First-principles data

r2SCAN gives Nd8Ti9O24S6 (C2/m) (remark: without LO-TO splitting) a top zone-centre optical mode of 950 cm-1.
r2SCAN gives NiAsP (Cc) (remark: without LO-TO splitting) a top zone-centre optical mode of 422 cm-1.
r2SCAN predicts that CaHAsO4 (P1) (remark: without LO-TO splitting) has a top zone-centre optical mode of 2822 cm-1.
r2SCAN gives InYP2Se6 (P21) (remark: without LO-TO splitting) a top zone-centre optical mode of 498 cm-1.
r2SCAN predicts that scandium niobate (I41/amd) (remark: without LO-TO splitting) has a top zone-centre optical mode of 930 cm-1.
r2SCAN+rVV10 gives Sn2SBr2 (P-3m1) (remark: without LO-TO splitting) a top zone-centre optical mode of 212 cm-1.
r2SCAN gives double perovskite TaLuSr2O6 (remark: without LO-TO splitting) a top zone-centre optical mode of 812 cm-1.
r2SCAN+rVV10 predicts that sodium trifluoroberyllate (P21) (remark: without LO-TO splitting) has a top zone-centre optical mode of 976 cm-1.
r2SCAN predicts that In3Lu3SiF22 (Fm-3m) (remark: without LO-TO splitting) has a top zone-centre optical mode of 744 cm-1.
As measured, Na2SO4 (Fddd) has a highest zone-centre phonon of 1154 cm⁻¹ (thenardite, Raman spectroscopy). r2SCAN+rVV10 predicts that thenardite (sodium sulfate) (Fddd) (remark: without LO-TO splitting) has a top zone-centre optical mode of 1153 cm-1.
r2SCAN gives CaSrIBr3 (P21) (remark: without LO-TO splitting) a top zone-centre optical mode of 185 cm-1.
HSE06 gives NbSr3LiO6 (R-3c) (remark: without LO-TO splitting) a top zone-centre optical mode of 744 cm-1.